DFT results

| compound | symmetry | system | theory | remark | volume [Å^3/atom] | experiment |
|---|---|---|---|---|---|---|
| monoclinic silver carbonate | - | - | GGA-PBE | - | 14 | volume 12.57 Å³/atom (diffraction) |
| cubic CsMnF3 | Pm-3m | - | r²SCAN | not the ground state | 16 | - |
| indium phosphide | P6₃/mmc | - | PET-OMat-S (machine-learned potential) | - | 22 | InP (F-43m): volume 25.03 Å³/atom (diffraction) |
| Ga₃Ir₂La₂Sb₃ | Cm | under biaxial strain of -1% in the (001) plane | PET-MAD-S 1.6 (machine-learned potential) | - | 23 | - |